Simulation summary

We ran r2SCAN+D3(BJ) on ordered GeS0.5Se1.5 (Cm, #8) and found that its lattice parameter a is 11.03 Å, its unit cell dimension b is 6.060 Å, its cell length c is 6.154 Å and its β (conventional cell) is 123.7 degrees.
We ran r2SCAN+D3(BJ) on BiTeCl (bismuth telluride chloride) (P63mc, #186) and found that its lattice parameter a is 4.261 Å, its cell length c is 12.62 Å, its density is 6.229 g/cm^3, its ⟨dNN⟩ is 2.987 Å and its average layer spacing d_avg is 6.308 Å. As measured, BiTeCl (P63mc) has a = 4.245, c = 12.399 Å (hexagonal layered low-pressure phase, single crystal, single-crystal XRD).
When a P-for-S substitution (site 4 of 4) in weissbergite (thallium antimony sulfide) (P-1, #2) (1 out of 16) is calculated with GGA-PBEsol, the lattice parameter a is 5.999 Å, the unit cell dimension b is 6.572 Å, the cell length c is 11.63 Å, the mean dopant–nearest-neighbour distance is 2.565 Å and the relative change in volume per atom is -1.048 %.
When CuSbS2 (copper antimony disulfide) (C2/c, #15) is calculated with GGA-PBEsol, the lattice parameter a is 7.643 Å, the unit cell dimension b is 8.173 Å, the cell length c is 6.420 Å, the density is 5.134 g/cm^3, the ⟨dNN⟩ is 2.331 Å and the β (conventional cell) is 126.4 degrees. As measured, CuSbS2 (chalcostibite, Pnma) has a density of 4.95 g/cm³ (natural mineral).